* face-centered cubic argon, under 3 GPa: vdW-DF3-opt1 calculated band gap Eg 9.02 eV [experiment: Ar (fcc, Fm-3m) at ambient pressure: band gap 14.2 eV]
* monoclinic W8Ta2Hf (space group C2/m, #12), uniaxial strain ε = +0.75% along [001]: hybrid DFT (HSE06) calculated band gap Eg 0.00 eV
* orthorhombic NbCs3Se2Te2 (space group Fmm2, #42): HISS calculated band gap Eg 2.62 eV
* monoclinic C5FeO5 (space group C2/c, #15), under 4.5 GPa: DD-r2SCANH calculated band gap Eg 6.19 eV
* tetragonal Co4Ba4SiGe3 (space group I4mm, #107), (001)-plane biaxial strain: +1%: N12 calculated band gap Eg 0.00 eV
* trigonal Ti4S4Se3Te (space group P3m1, #156), in the Hf4S4Se3Te lattice: HSE06+D3(BJ) calculated band gap Eg 0.00 eV
* orthorhombic aluminium tetraoxycarbide (Al4CO4) (space group Cmc21, #36), +6.75% shear, axes [010] and [100]: LAK calculated band gap Eg 4.35 eV
* monoclinic Ga2Sr3As4 (space group C2/c, #15): hybrid DFT (HSE06) calculated band gap Eg 1.36 eV
* double perovskite NbLa2LiO6: DFT (PBEsol) calculated band gap Eg 3.49 eV
* cubic Ag3CrS4 (space group P-43m, #215): hybrid DFT (HSE06) calculated band gap Eg 0.00 eV
* trigonal TiNb2Ca3O9 (space group P-3m1, #164): optB86b-vdW calculated band gap Eg 0.00 eV
* Ba2ZnBi2 (space group Ibam), -2.4% uniaxial strain along [010]: PBEsol+D3 calculated band gap Eg 0.16 eV
* orthorhombic CuO2F (space group C2221, #20): r2SCAN+D3(BJ) calculated band gap Eg 0.00 eV
* rhombohedral AlIn4P4Sb (space group R3m, #160): vdW-DF2 calculated band gap Eg 0.00 eV
* orthorhombic Fe3Mn13 (space group Amm2, #38), (100)-plane biaxial strain: +2.4%: DFT (r2SCAN) (remark: doubtful: it relaxed to a cell whose proportions differ from the given one's by over 8%) calculated band gap Eg 0.00 eV
* CaZnAsI (space group R-3m): r2SCANh calculated band gap Eg 1.64 eV
* rhombohedral Zn4MgSe2Te3 (space group R3m, #160): hybrid DFT (HSE06) calculated band gap Eg 1.61 eV
* rhombohedral BiKSTe (space group R3m, #160), R3m ordered phase, 33% dissimilar pairs: DD-r2SCANH (remark: doubtful: a label or description may not fit the structure that was computed) calculated band gap Eg 2.17 eV
* orthorhombic NbScBa2O6 (space group Amm2, #38), (010)-plane biaxial strain: -4.5%: WC calculated band gap Eg 0.88 eV
* tetragonal chromium(III) nitride (CrN) (space group I4/mmm, #139): hybrid DFT (HSE06) (remark: doubtful) calculated band gap Eg 1.05 eV
* trigonal magnesium metaniobate (MgNb2O6) (space group P-31m, #162), in the MgV2O6 lattice: DFT (r2SCAN) calculated band gap Eg 3.49 eV [experiment: unstrained MgNb2O6 (Pbcn): optical gap 4.2 eV (single crystal, 15 K, optical absorption edge)]
* monoclinic Al5NiWTi (space group P2, #3): rSCAN calculated band gap Eg 0.00 eV
* cubic Rh3Cr (space group Pm-3m, #221), uniaxial strain ε = +1.2% along [111]: DFT (PBEsol) calculated band gap Eg 0.00 eV
* orthorhombic Ga3B2As5 (space group Imm2, #44): hybrid DFT (HSE06) calculated band gap Eg 1.27 eV
* CSe2 (space group Pnma): DD-r2SCANH calculated band gap Eg 4.41 eV
* triclinic PdZrHfS6 (space group P1, #1), (010)-plane biaxial strain: -1%: HSEsol calculated band gap Eg 1.36 eV
* KFeAlH6 (space group P312): HSEsol calculated band gap Eg 3.38 eV
* MgPb3TeS2Se (space group P1), at 1 GPa: DFT (r2SCAN) calculated band gap Eg 0.79 eV
* monoclinic Hg5S2Se2Te (space group C2/m, #12), in the Pb5S2Se2Te lattice: DFT (r2SCAN) (remark: doubtful: a control may not isolate what it is meant to, or may not be quite as described) calculated band gap Eg 0.00 eV
* orthorhombic Ni4SrBa3O8 (space group Imm2, #44): MS2 calculated band gap Eg 1.13 eV
* orthorhombic Ir3Mo (space group Cmcm, #63): HISS calculated band gap Eg 0.00 eV
* monoclinic W4Se5S3 (space group Cm, #8): HSEsol calculated band gap Eg 1.45 eV